Computed values

HISS gives TaVIr2O8 (Immm, orthorhombic) ((001)-plane biaxial strain: +1%) an electronic DOS in a window of about ±0.4 eV centered on the Fermi energy of 0.101 states/eV per atom, a maximum site-projected spin moment of 1.029 Bohr magnetons, a total energy per atom referenced to zero strain of 5.119 meV per atom and an average in-plane normal stress (+ tensile, − compressive) of 7.550 GPa.
r2SCAN+rVV10 gives Pb2Br2ICl (Pm, monoclinic) a ρ of 5.655 g cm⁻³, a nearest-neighbor distance averaged over all atoms of 3.001 Å, an average distance from I to its 3 nearest neighbors of 3.225 Å and an average distance from Cl to its 3 nearest neighbors of 2.915 Å.
rev-vdW-DF2 gives Rb2TaSCl5 (I4mm, tetragonal) a volume per atom of 27.8 Å^3/atom.
HSE03 gives yttrium monocarbide (YC) (Cmcm, orthorhombic) a calculated bandgap of 0.00 eV.
DFT (PBEsol) predicts that Ta2BP (P63/mmc, hexagonal) has a calculated bandgap of 0.00 eV.
HSE06 hybrid DFT predicts that Ba2CN2Cl2 (C2/m, monoclinic) has a m_e* of 0.48 m0.
PBEsol+D3(BJ) gives In3Ga2P2Sb3 (C2, monoclinic) (remark: doubtful: it includes the strain energy of another functional's geometry) a formation energy of -0.08 eV atom⁻¹.
r2SCAN+SOC gives AgCuIn2Te4 (I-4) (at 1 GPa) a volume per atom of 31.5 Å^3/atom.
G0W0+BSE gives cubic boron monoarsenide (F-43m, cubic) (under uniaxial strain of +2% in the [001] direction, other dimensions fixed) a refractive index n at 589 nm with electron-hole interaction of 3.398. As measured, unstrained BAs (F-43m) has a refractive index of 3.04 (at 908 nm, Fabry-Perot interference).
r2SCAN+D3(BJ) predicts that VTi2Se6 (R-3) has a volume per atom of 21.2 Å^3/atom.
HSE06 hybrid DFT predicts that Ba3MoO6 (C2/m) (-1% biaxial strain in the (010) plane) has a calculated bandgap of 3.33 eV.
DFT (PBEsol) predicts that TiNiCuAl (F-43m, cubic) ((001)-plane biaxial strain: -0.5%) has a volume per atom of 12.7 Å^3/atom.